Relaxed structures from a DFT study of interstitial Ni in InAs (F-43m)

They can include metastable forms and reference structures, such as a clean host or a free molecule. Learned potentials proposed many of the starting structures, and made any amorphous part.

A periodic cell (As27In27Ni), relaxed in r2SCAN+rVV10 with forces of up to 0.17 eV/Å left:
55
Lattice="9.1235 0 -9.1235 0 9.1235 -9.1235 9.1235 9.1235 0" pbc="T T T"
As 10.615 10.627 -16.766
As 16.655 16.705 -16.738
As 13.567 13.531 -16.592
In 9.103 6.111 -15.216
In 9.212 12.184 -15.171
In 12.121 15.255 -15.086
Ni 12.201 12.672 -14.622
As 13.58 10.801 -13.889
As 10.633 7.615 -13.704
As 7.622 10.673 -13.697
As 16.726 13.705 -13.686
As 13.704 16.769 -13.66
As 10.477 13.809 -13.55
In 12.137 6.097 -12.165
In 9.114 9.133 -12.179
In 15.032 9.256 -12.224
In 18.224 12.171 -12.163
In 15.181 15.197 -12.161
In 12.114 12.261 -12.091
As 10.621 4.562 -10.652
As 7.61 7.586 -10.662
As 13.649 7.621 -10.651
As 4.565 10.632 -10.676
As 10.649 10.638 -10.663
As 16.655 10.655 -10.685
As 7.484 13.7 -10.569
As 13.695 13.697 -10.595
As 10.614 16.751 -10.621
In 6.078 9.111 -9.155
In 9.132 12.183 -9.176
In 6.093 3.049 -9.084
In 9.107 6.071 -9.111
In 12.137 9.117 -9.112
In 18.155 9.137 -9.137
In 12.129 15.204 -9.116
In 15.023 6.054 -9.018
As 7.68 10.58 -7.682
As 7.627 4.54 -7.566
As 4.568 7.579 -7.634
As 10.651 7.562 -7.592
As 13.665 10.641 -7.604
As 10.61 13.683 -7.604
In 6.094 0.039 -6.075
In 6.072 6.063 -6.086
In 3.024 9.093 -6.145
In 9.138 9.09 -6.079
In 6.242 12.131 -6.147
In 12.144 12.163 -6.092
As 4.527 4.565 -4.569
As 7.481 7.694 -4.576
As 10.616 10.645 -4.567
In 6.073 3.056 -3.064
In 12.135 9.132 -3.043
In 8.907 6.237 -2.915
In 3.018 3.01 -0.05

A periodic cell (As64In64Ni, charge +1, atomic moments summing to 0.9 μB), relaxed in r2SCAN+rVV10 with forces of up to 0.15 eV/Å left:
129
Lattice="-12.1647 0 12.1647 0 12.1647 12.1647 -12.1647 12.1647 0" pbc="T T T"
In -9.116 9.107 0.012
In -12.165 12.156 0.009
In -6.069 3.038 3.049
In -12.164 9.12 3.045
In -6.114 9.122 3.033
In -15.205 12.161 3.046
In -9.137 12.169 3.041
In -12.167 15.202 3.051
As -4.548 4.572 4.57
As -7.612 7.601 4.566
As -10.646 10.644 4.563
As -13.685 13.68 4.566
In -9.135 3.049 6.091
In -12.17 6.086 6.085
In -6.102 6.07 6.076
In -15.205 9.119 6.087
In -9.134 9.122 6.084
In -3.17 9.148 6.094
In -12.165 12.16 6.086
In -6.121 12.174 6.081
In -15.202 15.199 6.085
In -9.122 15.203 6.1
In -12.141 18.215 6.117
As -7.614 4.564 7.612
As -10.649 7.603 7.605
As -4.581 7.57 7.621
As -13.688 10.644 7.604
As -7.61 10.639 7.606
As -16.734 13.688 7.601
As -10.643 13.678 7.609
As -13.686 16.712 7.618
In -12.168 3.043 9.124
In -6.087 3.041 9.124
In -9.129 6.093 9.131
In -12.169 9.123 9.121
In -6.089 9.126 9.128
In -21.284 12.149 9.135
In -15.21 12.165 9.116
In -9.124 12.161 9.128
In -12.153 15.199 9.133
In -6.076 15.195 9.142
In -15.196 18.234 9.138
In -9.107 18.23 9.144
In -12.138 21.249 9.18
As -10.646 4.561 10.641
As -13.689 7.601 10.64
As -10.648 10.642 10.643
As -4.542 10.64 10.626
As -16.737 10.652 10.635
As -19.772 13.687 10.646
As -13.698 13.695 10.637
As -16.737 16.727 10.649
As -7.609 7.614 10.655
As -7.598 13.669 10.654
As -10.635 16.715 10.658
As -13.688 19.749 10.67
In -15.223 9.121 12.137
In -12.175 12.169 12.136
In -9.128 3.042 12.165
In -12.179 6.071 12.151
In -6.089 6.087 12.169
In -9.133 9.133 12.173
In -18.252 12.166 12.165
In -6.077 12.151 12.168
In -15.216 15.205 12.168
In -9.109 15.2 12.17
In -3.042 15.195 12.173
In -12.155 18.231 12.178
In -6.076 18.228 12.173
In -15.206 21.289 12.172
As -13.721 10.67 13.645
As -13.685 4.563 13.695
As -16.736 7.619 13.682
As -10.64 7.573 13.675
As -7.622 10.647 13.708
As -19.779 10.653 13.684
As -22.817 13.691 13.684
As -16.735 13.686 13.687
As -10.68 13.701 13.675
As -4.562 13.674 13.691
As -19.773 16.728 13.686
As -13.705 16.738 13.686
As -7.597 16.716 13.7
As -16.742 19.783 13.687
As -10.644 19.761 13.694
As -13.685 22.805 13.692
In -12.157 9.164 15.083
In -15.225 6.096 15.184
In -15.216 12.167 15.208
In -9.122 12.243 15.179
In -18.253 15.208 15.206
In -12.178 15.238 15.204
In -21.285 18.239 15.224
In -9.123 18.242 15.208
In -15.218 18.265 15.206
In -18.255 21.292 15.223
As -16.774 10.668 16.705
As -19.784 13.696 16.721
As -13.714 13.718 16.707
As -22.803 16.716 16.735
As -16.735 16.737 16.72
As -10.647 16.73 16.731
As -19.759 19.754 16.738
As -13.687 19.769 16.729
As -16.723 22.806 16.732
As -13.646 7.615 16.77
As -10.645 10.596 16.755
As -7.602 13.689 16.75
Ni -12.675 9.604 17.723
In -12.182 12.252 18.225
In -15.219 15.233 18.247
In -18.245 18.235 18.263
In -21.263 21.259 18.276
In -18.245 24.313 18.255
As -16.738 13.689 19.745
As -13.651 10.578 19.77
As -10.638 13.676 19.782
As -19.757 16.712 19.784
As -13.685 16.727 19.77
As -22.797 19.752 19.792
As -16.724 19.763 19.772
As -19.761 22.801 19.783
In -15.215 12.202 21.268
In -15.208 18.243 21.29
In -18.244 21.273 21.297
As -13.676 13.677 22.809
As -16.716 16.718 22.816
As -19.756 19.755 22.825
As -22.797 22.802 22.831

A periodic cell (As27In27Ni, charge +1, atomic moments summing to 0.9 μB), relaxed in r2SCAN+rVV10:
55
Lattice="9.1235 0 -9.1235 0 9.1235 -9.1235 9.1235 9.1235 0" pbc="T T T"
As 10.638 10.638 -16.762
As 16.74 16.709 -16.757
As 13.708 13.672 -16.744
In 12.167 15.163 -15.224
In 15.219 18.217 -15.231
As 10.639 7.6 -13.727
As 7.633 10.602 -13.733
As 13.689 10.633 -13.702
As 10.651 13.655 -13.699
As 16.737 13.672 -13.719
As 13.722 16.663 -13.728
In 9.109 3.071 -12.162
In 12.168 6.163 -12.179
In 9.144 9.117 -12.178
In 6.177 12.146 -12.207
In 12.178 12.149 -12.177
In 9.131 15.169 -12.184
In 15.226 15.168 -12.173
In 12.184 18.1 -12.188
As 4.473 10.698 -10.767
As 7.562 7.64 -10.679
As 13.713 7.601 -10.652
As 10.656 10.628 -10.662
As 16.75 10.639 -10.656
As 13.698 13.66 -10.66
As 10.6 4.613 -10.614
As 7.615 13.666 -10.647
As 10.638 16.672 -10.646
In 6.039 9.19 -9.159
In 6.11 3.043 -9.142
In 12.145 3.078 -9.113
In 9.048 6.22 -9.05
In 12.176 9.12 -9.147
In 9.133 12.139 -9.14
In 6.093 15.191 -9.142
In 12.182 15.172 -9.136
In 9.135 18.23 -9.149
As 7.581 4.572 -7.587
As 4.537 7.62 -7.639
As 10.68 7.635 -7.57
As 7.611 10.636 -7.613
As 13.724 10.611 -7.641
As 10.64 13.667 -7.627
In 12.2 12.153 -6.18
In 9.134 3.04 -6.11
In 6.079 6.165 -6.086
In 3.038 9.143 -6.106
In 6.09 12.148 -6.095
In 9.128 15.194 -6.11
In 9.159 9.18 -6.047
As 4.548 4.493 -4.552
As 7.632 7.617 -4.544
As 10.762 10.696 -4.484
In 6.095 9.141 -3.051
Ni 2.968 3.37 -2.97

A periodic cell (As27In27Ni, charge +2), relaxed in HSE06 with forces of up to 0.11 eV/Å left:
55
Lattice="9.1235 0 -9.1235 0 9.1235 -9.1235 9.1235 9.1235 0" pbc="T T T"
As 13.62 13.731 -16.797
As 10.643 10.665 -16.727
As 16.68 16.722 -16.739
In 9.125 6.174 -15.226
In 12.159 9.165 -15.215
As 10.578 13.731 -13.752
As 13.617 16.771 -13.754
As 10.653 7.627 -13.664
As 7.575 10.656 -13.707
As 13.75 10.688 -13.621
As 16.683 13.618 -13.647
Ni 14.619 12.686 -12.754
In 6.028 6.241 -12.223
In 9.085 9.148 -12.195
In 11.991 12.254 -12.162
As 10.627 4.579 -10.659
As 7.591 7.611 -10.656
As 13.659 7.615 -10.661
As 4.538 10.655 -10.674
As 13.725 13.615 -10.689
As 7.578 13.689 -10.669
As 10.634 16.718 -10.688
As 10.61 10.628 -10.649
As 16.764 10.604 -10.606
In 6.048 9.144 -9.165
In 6.117 3.004 -9.099
In 9.105 6.086 -9.143
In 3.027 6.165 -9.126
In 0.039 9.089 -9.086
In 12.166 9.14 -9.135
In 9.1 12.204 -9.145
As 7.588 4.579 -7.62
As 4.581 7.623 -7.596
As 10.599 7.641 -7.649
As 7.593 10.627 -7.64
As 13.658 10.661 -7.617
As 10.635 13.682 -7.611
In 6.088 12.258 -6.258
In 9.081 3.043 -6.11
In 3.042 3.062 -6.078
In 6.075 6.08 -6.081
In 12.114 6.118 -6.136
In 9.113 9.144 -6.084
In 15.189 9.164 -6.109
As 4.554 4.571 -4.569
As 7.59 7.615 -4.588
As 10.627 10.662 -4.587
In 6.063 3.05 -3.06
In 3.041 6.079 -3.05
In 9.079 6.096 -3.057
In 12.134 9.161 -3.058
In 0.02 3.008 -3.005
In 6.129 9.096 -2.997
In 3.013 3.04 -0.043
In 6.066 6.098 -0.047

A periodic cell (As27In27Ni, charge +2), relaxed in HSE06:
55
Lattice="9.1235 0 -9.1235 0 9.1235 -9.1235 9.1235 9.1235 0" pbc="T T T"
As 13.642 13.711 -16.785
As 10.632 10.662 -16.74
As 16.688 16.734 -16.747
In 9.127 6.157 -15.24
In 12.144 9.155 -15.231
As 10.644 7.624 -13.678
As 7.576 10.651 -13.707
As 13.71 10.669 -13.658
As 10.587 13.712 -13.73
As 16.723 13.673 -13.695
As 13.641 16.76 -13.731
Ni 14.679 12.644 -12.693
In 6.06 6.215 -12.192
In 9.089 9.148 -12.192
In 12 12.212 -12.144
As 10.626 4.574 -10.664
As 13.661 7.612 -10.661
As 4.54 10.652 -10.673
As 7.581 13.69 -10.666
As 13.675 13.669 -10.652
As 10.625 16.733 -10.682
As 7.604 7.613 -10.642
As 10.602 10.62 -10.635
As 16.732 10.636 -10.638
In 6.055 9.15 -9.159
In 6.084 3.039 -9.122
In 9.116 6.088 -9.131
In 3.012 6.155 -9.122
In 0.007 9.12 -9.118
In 12.159 9.136 -9.128
In 9.106 12.204 -9.141
As 7.583 4.573 -7.622
As 4.572 7.623 -7.605
As 10.625 7.608 -7.62
As 7.611 10.623 -7.644
As 13.658 10.658 -7.62
As 10.633 13.7 -7.616
In 6.105 12.217 -6.245
In 3.031 3.07 -6.093
In 9.085 3.051 -6.107
In 6.072 6.09 -6.087
In 12.143 6.098 -6.105
In 9.118 9.137 -6.088
In 15.182 9.159 -6.109
As 4.55 4.566 -4.573
As 7.586 7.612 -4.585
As 10.627 10.659 -4.589
In 6.066 3.056 -3.058
In 3.036 6.091 -3.053
In 9.086 6.105 -3.06
In 12.138 9.158 -3.065
In 0.002 3.04 -3.04
In 6.096 9.12 -3.027
In 3.017 3.051 -0.04
In 6.065 6.105 -0.039

A periodic cell (As27In27Ni, charge +1, net moment 1 μB), relaxed in HSE06:
55
Lattice="9.1235 0 -9.1235 0 9.1235 -9.1235 9.1235 9.1235 0" pbc="T T T"
As 13.648 13.714 -16.78
As 16.69 16.747 -16.752
As 10.627 10.671 -16.745
In 9.125 6.157 -15.248
In 12.135 9.149 -15.24
As 10.643 7.628 -13.683
As 7.577 10.656 -13.706
As 13.704 10.671 -13.664
As 10.591 13.714 -13.724
As 16.73 13.677 -13.701
As 13.646 16.762 -13.725
Ni 14.692 12.65 -12.68
In 6.063 6.201 -12.187
In 9.09 9.141 -12.193
In 12.006 12.195 -12.148
As 10.628 4.579 -10.664
As 13.663 7.617 -10.661
As 4.541 10.657 -10.672
As 7.582 13.697 -10.666
As 10.62 16.746 -10.681
As 7.603 7.617 -10.643
As 10.601 10.625 -10.635
As 16.723 10.652 -10.648
As 13.669 13.673 -10.645
In 6.055 9.144 -9.158
In 9.122 0.004 -9.127
In 6.081 3.035 -9.116
In 9.117 6.082 -9.13
In 3.004 6.156 -9.124
In 12.158 9.127 -9.128
In 9.105 12.197 -9.142
As 7.583 4.579 -7.62
As 4.566 7.627 -7.606
As 10.629 7.608 -7.617
As 7.611 10.627 -7.644
As 13.657 10.661 -7.619
As 10.631 13.706 -7.618
In 6.101 12.199 -6.238
In 9.087 3.05 -6.104
In 3.029 3.064 -6.094
In 6.071 6.087 -6.087
In 12.147 6.089 -6.1
In 9.118 9.128 -6.088
In 15.182 9.153 -6.106
As 4.548 4.573 -4.576
As 7.586 7.617 -4.584
As 10.628 10.661 -4.59
In 6.066 3.054 -3.059
In 3.036 6.088 -3.053
In 9.089 6.099 -3.059
In 12.142 9.152 -3.066
In 0.008 3.036 -3.042
In 6.093 9.113 -3.029
In 3.021 3.05 -0.037
In 6.065 6.099 -0.036

A periodic cell (As27In27Ni), relaxed in HSE06:
55
Lattice="9.1235 0 -9.1235 0 9.1235 -9.1235 9.1235 9.1235 0" pbc="T T T"
As 13.719 13.647 -16.783
As 10.667 10.641 -16.728
As 16.731 16.691 -16.733
In 9.167 12.174 -15.199
In 15.215 18.204 -15.211
As 10.658 7.586 -13.698
As 7.62 10.623 -13.708
As 13.717 10.59 -13.723
As 16.779 13.648 -13.716
As 10.688 13.711 -13.651
As 13.669 16.691 -13.665
Ni 12.78 14.607 -12.785
In 6.181 6.052 -12.191
In 9.136 9.111 -12.179
In 6.097 12.137 -12.187
In 12.202 12.065 -12.198
In 9.137 15.211 -12.159
In 12.156 18.214 -12.155
As 10.66 4.547 -10.661
As 7.623 7.592 -10.651
As 13.699 7.586 -10.664
As 4.575 10.615 -10.669
As 10.657 10.622 -10.655
As 16.724 10.642 -10.672
As 7.617 13.661 -10.672
As 13.65 13.711 -10.685
As 10.612 16.744 -10.618
In 3.058 12.138 -9.158
In 15.205 12.175 -9.164
In 6.106 15.187 -9.161
In 9.098 0.027 -9.101
In 9.138 6.066 -9.133
In 6.094 9.113 -9.134
In 12.186 9.111 -9.136
In 9.139 12.16 -9.139
In 12.153 15.212 -9.139
As 7.62 4.539 -7.619
As 4.577 7.578 -7.624
As 10.658 7.591 -7.623
As 7.623 10.628 -7.62
As 13.71 10.623 -7.62
As 10.67 13.661 -7.618
In 12.201 6.05 -6.18
In 6.098 6.061 -6.103
In 3.054 9.09 -6.108
In 9.139 9.108 -6.092
In 12.188 12.135 -6.098
In 6.096 12.157 -6.093
In 9.16 15.185 -6.103
As 4.578 4.538 -4.581
As 7.62 7.577 -4.582
As 10.669 10.614 -4.576
In 3.061 6.063 -3.061
In 6.107 9.092 -3.06
In 9.16 12.138 -3.058

A periodic cell (As27In27Ni, charge +4), relaxed in HSE06 with forces of up to 0.11 eV/Å left:
55
Lattice="9.1235 0 -9.1235 0 9.1235 -9.1235 9.1235 9.1235 0" pbc="T T T"
As 13.741 13.613 -16.774
As 10.666 10.649 -16.71
As 16.732 16.669 -16.726
In 6.173 9.151 -15.254
As 10.653 7.568 -13.694
As 13.737 10.557 -13.729
As 7.631 10.652 -13.653
As 16.786 13.614 -13.731
As 10.705 13.723 -13.579
As 13.629 16.646 -13.586
Ni 12.712 14.569 -12.722
In 6.286 6.091 -12.22
In 12.174 6.095 -12.164
In 9.135 9.107 -12.178
In 12.222 11.964 -12.151
In 2.997 9.13 -12.086
In 6.069 12.169 -12.141
In 9.098 15.249 -12.071
As 10.665 4.537 -10.655
As 16.723 10.645 -10.664
As 13.618 13.717 -10.682
As 7.638 7.595 -10.606
As 13.701 7.57 -10.645
As 4.58 10.606 -10.635
As 10.641 10.586 -10.62
As 7.619 13.634 -10.636
As 10.596 16.759 -10.566
In 6.102 15.191 -9.15
In 9.075 0.059 -9.063
In 6.141 3.065 -9.114
In 2.987 6.118 -9.078
In 9.156 6.069 -9.125
In 6.075 9.124 -9.096
In 12.204 9.11 -9.105
In 9.13 12.16 -9.101
As 7.619 4.586 -7.584
As 4.57 7.566 -7.598
As 10.637 7.59 -7.603
As 7.639 10.588 -7.607
As 13.687 10.648 -7.601
As 10.664 13.636 -7.597
In 12.281 6.118 -6.253
In 9.148 3.075 -6.094
In 0.036 6.067 -6.097
In 3.03 9.103 -6.094
In 6.11 12.133 -6.097
In 3.045 3.043 -6.045
In 6.069 6.096 -6.048
In 9.127 9.121 -6.04
As 10.669 10.603 -4.554
As 4.57 4.535 -4.547
As 7.622 7.56 -4.549
In 0.039 3.027 -3.037
In 6.104 9.1 -3.025
In 3.044 3.028 -0.023

A periodic cell (As27In27Ni, charge +4, net moment 2 μB), relaxed in HSE06 with forces of up to 0.15 eV/Å left:
55
Lattice="9.1235 0 -9.1235 0 9.1235 -9.1235 9.1235 9.1235 0" pbc="T T T"
As 13.716 13.633 -16.751
As 10.673 10.612 -16.736
As 16.756 16.67 -16.739
As 10.66 7.567 -13.685
As 7.622 10.638 -13.657
As 13.711 10.583 -13.694
As 16.769 13.634 -13.696
As 10.647 13.669 -13.654
As 13.695 16.691 -13.654
Ni 12.653 14.644 -12.67
In 6.295 6.133 -12.154
In 9.149 9.107 -12.187
In 3.038 9.14 -12.13
In 12.166 11.976 -12.108
In 9.091 15.213 -12.121
As 10.669 4.532 -10.652
As 16.753 10.611 -10.658
As 7.657 7.631 -10.576
As 13.702 7.568 -10.643
As 4.583 10.615 -10.637
As 10.613 10.581 -10.591
As 7.611 13.639 -10.629
As 13.681 13.676 -10.633
As 10.665 16.686 -10.638
In 6.166 3.01 -9.094
In 3.029 6.087 -9.066
In 9.161 6.051 -9.133
In 0.009 9.122 -9.114
In 6.069 9.141 -9.086
In 12.211 9.107 -9.122
In 9.113 12.167 -9.086
In 6.098 15.193 -9.139
As 7.614 4.578 -7.588
As 4.575 7.576 -7.589
As 10.605 7.627 -7.627
As 7.601 10.622 -7.574
As 13.685 10.638 -7.598
As 10.655 13.64 -7.586
In 12.209 6.155 -6.27
In 6.187 0.044 -6.157
In 3.051 3.048 -6.051
In 9.117 3.008 -6.138
In 0.032 6.071 -6.079
In 6.075 6.097 -6.051
In 3.043 9.106 -6.081
In 6.089 12.157 -6.068
In 9.114 9.14 -6.041
As 4.574 4.538 -4.551
As 7.614 7.573 -4.552
As 10.667 10.611 -4.557
In 0.037 3.029 -3.035
In 6.075 3.05 -3.024
In 3.056 6.087 -3.038
In 6.1 9.104 -3.027
In 3.051 3.032 -0.017

A periodic cell (As27In27Ni, charge +3, net moment 1 μB), relaxed in HSE06:
55
Lattice="9.1235 0 -9.1235 0 9.1235 -9.1235 9.1235 9.1235 0" pbc="T T T"
As 13.637 13.711 -16.783
As 10.626 10.662 -16.745
As 16.688 16.724 -16.748
In 9.133 6.158 -15.26
In 12.125 9.146 -15.248
As 10.637 7.61 -13.68
As 13.703 10.632 -13.667
As 7.577 10.652 -13.71
As 10.589 13.711 -13.735
As 16.702 13.669 -13.667
As 13.639 16.767 -13.732
Ni 14.701 12.638 -12.67
In 6.068 6.269 -12.179
In 9.095 9.16 -12.201
In 12 12.201 -12.176
In 9.135 3.043 -12.148
As 10.627 4.58 -10.658
As 13.66 7.605 -10.658
As 4.538 10.653 -10.672
As 7.578 13.683 -10.67
As 13.703 13.669 -10.67
As 10.623 16.724 -10.684
As 7.616 7.637 -10.63
As 10.612 10.622 -10.638
As 16.732 10.631 -10.639
In 6.046 9.162 -9.153
In 9.098 12.208 -9.15
In 6.098 3.043 -9.113
In 9.119 6.097 -9.128
In 2.988 6.159 -9.113
In 0.006 9.12 -9.118
In 12.167 9.14 -9.129
As 7.588 4.58 -7.62
As 4.569 7.609 -7.61
As 10.628 7.615 -7.619
As 7.609 10.623 -7.636
As 13.662 10.659 -7.622
As 10.632 13.672 -7.616
In 6.072 12.201 -6.247
In 3.039 3.065 -6.085
In 9.082 3.055 -6.111
In 6.07 6.091 -6.085
In 12.141 6.108 -6.108
In 9.118 9.141 -6.081
In 15.187 9.166 -6.112
As 4.551 4.566 -4.573
As 7.589 7.607 -4.586
As 10.625 10.66 -4.585
In 6.062 3.055 -3.063
In 3.038 6.091 -3.056
In 9.084 6.1 -3.058
In 12.135 9.166 -3.061
In 6.103 9.111 -3.02
In 3.015 3.055 -0.043
In 6.067 6.101 -0.041

A periodic cell (As27In27Ni, charge +2), relaxed in HSE06:
55
Lattice="9.1235 0 -9.1235 0 9.1235 -9.1235 9.1235 9.1235 0" pbc="T T T"
As 10.635 10.679 -16.758
As 13.652 13.725 -16.791
As 16.696 16.744 -16.762
In 12.131 9.152 -15.263
As 10.646 7.624 -13.695
As 13.71 10.648 -13.68
As 7.588 10.667 -13.72
As 10.603 13.725 -13.742
As 16.717 13.685 -13.682
As 13.652 16.78 -13.741
Ni 14.714 12.668 -12.679
In 6.081 6.272 -12.187
In 9.108 9.167 -12.211
In 12.017 12.2 -12.19
As 10.64 4.595 -10.67
As 13.673 7.621 -10.67
As 4.549 10.667 -10.682
As 7.588 13.698 -10.682
As 13.709 13.685 -10.676
As 10.632 16.744 -10.697
As 7.63 7.651 -10.639
As 10.623 10.637 -10.647
As 16.744 10.647 -10.648
In 6.059 9.167 -9.162
In 9.108 12.213 -9.161
In 6.11 3.05 -9.121
In 9.133 6.102 -9.137
In 2.997 6.166 -9.13
In 0.016 9.128 -9.129
In 12.178 9.144 -9.139
As 7.6 4.595 -7.629
As 4.576 7.624 -7.623
As 10.641 7.63 -7.628
As 7.621 10.638 -7.646
As 13.673 10.675 -7.633
As 10.64 13.69 -7.629
In 6.078 12.199 -6.251
In 6.073 0.049 -6.121
In 3.047 3.074 -6.099
In 9.095 3.062 -6.118
In 6.08 6.099 -6.096
In 12.154 6.112 -6.117
In 0.014 6.165 -6.15
In 9.13 9.145 -6.092
As 4.56 4.582 -4.587
As 7.6 7.621 -4.596
As 10.637 10.675 -4.597
In 3.025 0.049 -3.074
In 6.072 3.063 -3.075
In 3.049 6.099 -3.068
In 9.097 6.105 -3.069
In 0.024 3.049 -3.036
In 6.113 9.118 -3.032
In 3.028 3.063 -0.051
In 6.077 6.105 -0.051

A periodic cell (As27In27Ni, charge +2), relaxed in DD-RSH-CAM with forces of up to 0.11 eV/Å left:
55
Lattice="9.1235 0 -9.1235 0 9.1235 -9.1235 9.1235 9.1235 0" pbc="T T T"
As 13.635 13.714 -16.785
As 10.621 10.672 -16.75
As 16.683 16.739 -16.748
In 9.146 6.171 -15.263
As 10.652 7.624 -13.674
As 7.574 10.659 -13.706
As 10.584 13.716 -13.741
As 16.687 13.677 -13.66
As 13.633 16.78 -13.739
As 13.702 10.662 -13.641
Ni 14.698 12.648 -12.68
In 6.074 6.316 -12.166
In 9.096 9.155 -12.207
In 11.947 12.192 -12.146
As 10.629 4.586 -10.66
As 13.662 7.611 -10.654
As 4.536 10.659 -10.679
As 7.577 13.694 -10.671
As 13.707 13.656 -10.684
As 10.617 16.736 -10.701
As 7.643 7.646 -10.61
As 10.601 10.611 -10.613
As 16.729 10.643 -10.643
In 6.041 9.154 -9.164
In 9.093 12.203 -9.151
In 6.1 3.024 -9.099
In 9.131 6.074 -9.112
In 2.983 6.162 -9.126
In 12.175 9.121 -9.116
In 9.128 18.235 -9.126
As 7.625 10.607 -7.651
As 7.583 4.585 -7.616
As 4.571 7.616 -7.619
As 10.633 7.617 -7.61
As 13.658 10.669 -7.617
As 10.634 13.686 -7.622
In 6.105 12.193 -6.295
In 9.079 3.043 -6.109
In 3.039 3.062 -6.083
In 6.064 6.082 -6.083
In 12.147 6.09 -6.103
In 2.996 9.134 -6.141
In 9.123 9.122 -6.073
In 15.186 9.162 -6.11
As 4.551 4.572 -4.572
As 7.581 7.613 -4.589
As 10.62 10.674 -4.59
In 6.065 3.051 -3.059
In 9.08 6.09 -3.068
In 12.132 9.163 -3.069
In 0.018 3.034 -3.022
In 3.046 6.079 -3.05
In 6.106 9.089 -3.012
In 3.016 3.043 -0.045
In 6.068 6.091 -0.036

A periodic cell (As27In27Ni, charge +1, net moment 1 μB), relaxed in DD-RSH-CAM:
55
Lattice="9.1235 0 -9.1235 0 9.1235 -9.1235 9.1235 9.1235 0" pbc="T T T"
As 10.6 10.688 -16.771
As 13.652 13.708 -16.755
As 16.663 16.768 -16.776
In 12.094 9.129 -15.277
In 18.23 15.287 -15.282
As 10.611 7.627 -13.704
As 13.659 10.641 -13.713
As 7.582 10.664 -13.701
As 10.617 13.709 -13.72
As 16.705 13.716 -13.721
As 13.66 16.757 -13.711
In 12.137 6.096 -12.203
In 6.073 6.174 -12.175
In 9.102 9.155 -12.18
In 12.095 12.184 -12.191
Ni 15.129 12.251 -12.24
As 10.629 4.594 -10.657
As 13.64 7.601 -10.66
As 4.548 10.664 -10.666
As 10.625 10.653 -10.653
As 16.663 10.681 -10.707
As 7.58 13.693 -10.669
As 13.648 13.719 -10.665
As 10.594 16.769 -10.706
As 7.607 7.633 -10.642
In 18.215 9.153 -9.154
In 6.049 3.084 -9.091
In 9.12 6.11 -9.128
In 12.149 9.143 -9.136
In 6.068 9.155 -9.146
In 9.099 12.181 -9.15
In 12.088 15.289 -9.139
As 7.59 4.596 -7.619
As 4.545 7.628 -7.636
As 10.636 7.627 -7.614
As 7.596 10.652 -7.624
As 13.652 10.669 -7.617
As 10.61 13.71 -7.637
In 6.057 12.183 -6.154
In 6.056 0.042 -6.095
In 9.088 3.063 -6.096
In 6.044 6.096 -6.109
In 12.151 6.104 -6.098
In 9.112 9.143 -6.099
In 12.138 12.204 -6.109
As 4.537 4.578 -4.586
As 7.588 7.601 -4.608
As 10.631 10.667 -4.596
In 3.03 0.041 -3.068
In 0.032 3.081 -3.073
In 6.058 3.063 -3.066
In 9.089 6.085 -3.068
In 6.048 9.053 -3.076
In 3.028 3.062 -0.036
In 6.056 6.084 -0.037

A periodic cell (As27In27Ni), relaxed in DD-RSH-CAM with forces of up to 0.12 eV/Å left:
55
Lattice="9.1235 0 -9.1235 0 9.1235 -9.1235 9.1235 9.1235 0" pbc="T T T"
As 13.718 13.647 -16.78
As 10.664 10.644 -16.726
As 16.73 16.694 -16.731
In 9.168 12.179 -15.194
In 15.212 18.206 -15.208
As 10.658 7.586 -13.697
As 7.622 10.624 -13.711
As 13.717 10.592 -13.723
As 16.776 13.649 -13.715
As 13.674 16.691 -13.671
As 10.693 13.708 -13.65
Ni 12.789 14.6 -12.794
In 6.18 6.056 -12.188
In 9.134 9.112 -12.18
In 6.098 12.136 -12.19
In 12.198 12.062 -12.194
In 9.137 15.208 -12.16
In 12.159 18.213 -12.158
As 10.66 4.548 -10.66
As 13.698 7.586 -10.664
As 4.574 10.615 -10.67
As 10.653 10.618 -10.652
As 16.722 10.644 -10.669
As 7.616 13.66 -10.673
As 13.649 13.707 -10.689
As 7.625 7.594 -10.649
As 10.613 16.744 -10.619
In 3.056 12.137 -9.157
In 15.2 12.18 -9.165
In 6.106 15.188 -9.16
In 9.098 0.028 -9.101
In 9.137 6.066 -9.132
In 6.093 9.113 -9.134
In 12.186 9.112 -9.134
In 9.14 12.161 -9.139
In 12.154 15.209 -9.14
As 7.621 4.536 -7.62
As 4.577 7.577 -7.624
As 10.656 7.593 -7.624
As 7.625 10.626 -7.621
As 13.714 10.624 -7.622
As 10.671 13.66 -7.616
In 12.199 6.054 -6.18
In 6.1 6.058 -6.104
In 3.052 9.091 -6.109
In 9.139 9.108 -6.091
In 12.191 12.134 -6.099
In 6.098 12.155 -6.096
In 9.158 15.186 -6.103
As 4.579 4.538 -4.581
As 7.619 7.575 -4.582
As 10.67 10.615 -4.575
In 3.061 6.063 -3.061
In 6.108 9.093 -3.059
In 9.159 12.138 -3.057
